Ir2P in Fm-3m, Sb substituting for P, 1 in 8 | DFT (r2SCAN) | lattice constant a 5.621 Å | mean distance from the doped site to its 8 nearest neighbours 2.556 Å | change in volume per atom 3.502 %
NiCoAsSb (11$\bar{2}$0) in P3m1, No. 156, 7.4 Å thick layer | DFT-PBEsol | density of states within about 0.2 eV of the Fermi level 0.773 states/eV per atom
rock-salt HfN in Fm-3m, (110) surface, 9.6 Å film | PW91 (remark: doubtful: it includes the strain energy of another functional's geometry) | surface energy 2.59 J/m²
ZrHfSr$_{2}$O$_{6}$ in R3m, No. 160 | HSE06@PBE | computed band gap 5.40 eV
ZnCdMgO$_{3}$ in P3m1, No. 156 | DFT-PBEsol | lattice constant a 3.099 Å | lattice constant c 7.704 Å
Ga4P3As in R-3m, Si substituting for As, 1 in 4 | vdW-DF2 (remark: doubtful: it includes the strain energy of another functional's geometry) | substitution energy 0.81 eV
epsilon-Fe$_{3}$N | LAK | density of states within about 0.4 eV of the Fermi level 0.655 states/eV per atom | spin polarisation near the Fermi level -25.75 % | largest spin moment on one atom 2.600 μB [observed: ordered moment = 2.2 μB (powder, for Fe, 4.2 K, time-of-flight neutron diffraction)]
Hf4CN3 in R-3m, neutral N vacancy (site 1 of 2), 32-atom cell, from the pure elements | PET-OMAD-S (machine-learned potential) | defect formation energy 3.63 eV
Na2SO4 in Cmcm | LDA+U | mean electron mass 0.51 electron masses
C11b NbSi2 in I4/mmm, (001) surface, 4.1 Å film | DFT (LDA) | density of states within about 0.2 eV of the Fermi level 0.776 states/eV per atom
Al$_{2}$GaN$_{3}$ in Cmc2$_{1}$, No. 36, N$_{Ga}^{×}$, pure-element reservoirs, 24-atom supercell | PET-OMat-S (machine-learned potential) | defect formation energy 7.03 eV
SrB$_{4}$S$_{7}$ in Pmn2$_{1}$, No. 31, Ba$_{Sr}$, on 1 of 4 sublattice sites | hybrid DFT (HSE06) | computed widest gap near the Fermi level 3.722 eV | computed gap between filled and empty levels 3.722 eV